DFT-r2SCAN run on Nb2Ta in C2/m, #12, [100] axis strained uniaxially by +1% finished: length of lattice vector a = 4.711 angstrom, b lattice parameter = 4.643 angstrom, cell length c = 5.480 angstrom, density = 11.24 g cm⁻³, mean nearest-neighbor separation = 2.840 angstrom, shortest Ta–neighbor distance in the first coordination shell = 2.857 angstrom
DFT-r2SCAN run on fcc Au, [001] axis strained uniaxially by +3% finished: basal-plane ρe-ph at 300 K = 2.924 micro-ohm cm, c-axis ρe-ph at 300 K = 3.037 micro-ohm cm, λep = 0.217, electron mean free path at 300 K = 29.87 nm [measured: unstrained Au (Fm-3m): electron–phonon coupling constant 0.13 (femtosecond pump-probe reflectivity); unstrained Au (fcc, Fm-3m): resistivity 2.4 μΩ cm (293 K), resistivity 2.22 μΩ cm (298 K)]
HISS+SOC run on PtTe in Cmcm, #63 finished: atomic volume = 21.9 Å^3/atom [measured: PtTe (P63/mmc): volume 19.93 Å³/atom (diffraction)]
DFT-r2SCAN run on CaO3 in Aea2, #41 finished: calculated direct gap Eg,dir = 3.005 eV
mBEEF run on LaPtP in P-6m2, #187 finished: enthalpy of formation = -1.49 eV per atom
mBEEF run on Ba2AgCuSb2 in P-6m2, #187 finished: atomic volume = 30.6 Å^3/atom
DFT-r2SCAN run on Sc8SiC5 in I-4, #82 finished: atomic volume = 15.1 Å^3/atom
DFT-HSE06 run on Sr3PBr3 in Pm-3m, #221 (remark: without LO-TO splitting) finished: ω_max(Γ) = 193 cm⁻¹
DFT-r2SCAN run on In6P3SbAs2 in Cm, #8 finished: enthalpy of formation = -0.33 eV per atom
PBE0 run on tetragonal zircon BiVO4 in I41/amd, #141, [100] axis strained uniaxially by +0.8% finished: calculated direct gap Eg,dir = 4.636 eV, strain-induced change in total energy = 0.450 meV/atom, tension-positive uniaxial stress = 1.237 GPa
DFT-HSE06 run on Li2PbGeS4 in I-42m finished: calculated direct gap Eg,dir = 3.125 eV
PET-MAD-S 1.6 (machine-learned potential) run on LuPdCuSn in F-43m, #216, lattice fixed to that of ScPdCuSn finished: lowest optical-branch frequency at the BZ center (negative for an imaginary mode) = 112.2 cm⁻¹